Simulation summary

| Formula | Symmetry | System | observed | Method | Computed E_gap [eV] |
|---|---|---|---|---|---|
| TaNiCuAl | F-43m | on the lattice of TaIrCuAl | - | WC | 0.0 |
| Sr2SnO4 | Cmce | at 5 GPa | Sr2SnO4 (Cmce) at ambient pressure: optical gap = 4.6 eV (roughly, at an unstated temperature, by optical absorption) | HSE06 | 5.0 |
| barium lead selenide (BaPb3Se4) | #65 | at the lattice parameters of SrPb3Se4 | - | HSE06 | 1.2 |
| BaGa3Al4 intermetallic | #123 | - | - | r2SCAN+D4 | 0.0 |
| Hf3SSe4Te | P3m1 | +0.5% uniaxial strain along [11-20] | - | HSE06+D3(BJ) | 0.0 |
| Cu6O8Si | #216 | - | - | sX-LDA | 1.8 |
| SrZn2MgGa intermetallic | #107 | - | - | rev-vdW-DF2 | 0.0 |
| AgAs2Ga3Te2 | #115 | at the lattice parameters of AgAl3As2Te2 | - | LAK | 0.5 |
| YNi2Al intermetallic | #123 | at the lattice parameters of ScNi2Al | - | HSE06 | 0.0 |
| SnTaSbO6 | C2 | - | - | HSEsol | 2.0 |
| lithium hafnium nitride (Li2HfN2) | #164 | - | - | QSGW | 3.6 |
| strontium calcium magnesium nitride (Sr2CaMg6N6) | #162 | - | - | M06 | 3.7 |